Calculated properties

| Crystal | Symmetry | System | Method | Remark | Result | measured |
|---|---|---|---|---|---|---|
| SrMg$_{2}$Pt | R3m | - | PBEsol | - | ΔE$_{f}$ -0.47 eV per atom | - |
| RuW$_{2}$C$_{2}$N | Amm2 | - | HSE06 | - | cell volume per atom 10.0 Å^3/atom | - |
| Cd2SnO4 | Pbam | - | r2SCAN | - | lowest optical phonon frequency at Γ (imaginary shown as negative) 76.91 cm-1; direction-averaged lattice contribution to the thermal conductivity at room temperature 6.991 W/(m·K); average κ$_{L}$ at room temperature (isotopically pure) 7.067 W/(m·K) | - |
| RbMoF$_{6}$ | R-3 | - | r2SCAN | - | ΔE$_{f}$ -2.90 eV per atom | formation enthalpy = -2099 kJ/mol (298 K, alkaline hypochlorite hydrolysis calorimetry) |
| Ag2SnGeAs2 | P1 | - | MACE-MPA-0 (machine-learned potential) | without LO-TO splitting | top zone-centre optical mode 193 cm-1 | - |
| CaSc$_{2}$In$_{3}$ | P4/mmm | - | PET-MAD-S 1.6 (machine-learned potential) | - | VRH shear modulus G 22.15 GPa; modulus of elasticity (Hill average) 58.39 GPa; C$_{11}$ 62.48 GPa; C$_{12}$ 49.77 GPa; C$_{13}$ 47.45 GPa; C$_{33}$ 67.73 GPa | - |
| B2 PdAl | Pm-3m | - | WC | - | density of states within about 0.4 eV of the Fermi energy 0.322 states/eV per atom | - |
| ordered Cd$_{0.6}$Zn$_{0.4}$Se$_{0.4}$Te$_{0.6}$ | Imm2 | (010) plane strained biaxially by -2% | HSE06 | without LO-TO splitting | top zone-centre optical mode 201 cm-1 | - |
| wurtzite ZnO | P63mc | -1.2% biaxial strain in the (10-10) plane | DD-r2SCANH | - | calculated minimum direct energy gap 3.341 eV | unstrained ZnO (P63mc): band gap = 3.44 eV (0 K, direct) |
| wurtzite MgTe | - | - | PET-MAD-S 1.6 (machine-learned potential) | - | cell volume per atom 33.8 Å^3/atom | volume = 32.42 Å³/atom (diffraction) |
| ordered ZnS$_{0.25}$Te$_{0.75}$ | Cm | - | PET-OMat-S (machine-learned potential) | - | VRH shear modulus G 23.38 GPa; modulus of elasticity (Hill average) 60.12 GPa; ν$_{H}$ 0.286; polycrystalline P-wave velocity 3.874 km s⁻¹; transverse elastic wave velocity in the polycrystal 2.121 km s⁻¹; Debye temperature (elastic) 234.7 K | - |
| L12 VPt$_{3}$ | - | [111] axis strained uniaxially by +2% | PET-OMat-S (machine-learned potential) | - | lowest optical phonon frequency at Γ (imaginary shown as negative) 95.68 cm-1 | - |
| ordered Rb$_{0.5}$Cs$_{0.5}$ZnAs$_{0.75}$P$_{0.25}$ | Cm | - | r2SCAN | - | electron effective mass m* 0.11 m_e | - |
| ordered Ga$_{0.25}$Al$_{1.75}$NP | R3m | - | SOGGA11 | doubtful: it includes the strain energy of another functional's geometry | ΔE$_{f}$ -0.67 eV per atom | - |
| NaAgS | Cmme | - | r2SCAN | - | cell volume per atom 23.9 Å^3/atom | - |
| ordered Rb$_{0.25}$K$_{0.5}$Na$_{0.25}$Br | P2/m | +3% biaxial strain parallel to (001), zero out-of-plane strain | PBEsol | - | calculated minimum direct energy gap 3.917 eV | - |
| Sb2OSTe | C2/m | - | HSE06+D3(BJ) | - | directionally averaged hole effective mass (harmonic mean) 0.273 m_e; VRH shear modulus G 23.90 GPa; modulus of elasticity (Hill average) 58.20 GPa; maximum phonon frequency at Γ (simulation cell) 592.6 cm-1; ν$_{H}$ 0.218 | - |
| LuHfN | P-6m2 | in the ScHfN lattice | SevenNet-l3i5 (machine-learned potential) | without LO-TO splitting | top zone-centre optical mode 395 cm-1 | - |
| HgCaC$_{4}$N$_{4}$S$_{4}$ | I-4 | - | r2SCAN+SOC | - | cell volume per atom 20.2 Å^3/atom | - |
| Mg5HgS2Te4 | P3m1 | - | r2SCAN | - | directionally averaged hole effective mass (harmonic mean) 0.308 m_e | - |
| SnGe$_{4}$C | P3m1 | - | SCAN | - | cell volume per atom 21.2 Å^3/atom | - |
| CdCo$_{2}$P$_{2}$ | I4/mmm | (100) plane strained biaxially by +0.75% | HSE06 | - | cell volume per atom 13.0 Å^3/atom | - |
| Rb4HClBr2 | P2/m | -3% uniaxial strain along [001] | PBEsol | - | cell volume per atom 35.4 Å^3/atom | - |
| LuBi$_{2}$O$_{4}$Cl | P4/mmm | - | r2SCAN+D3(BJ)-ATM | - | ΔE$_{f}$ -2.26 eV per atom | - |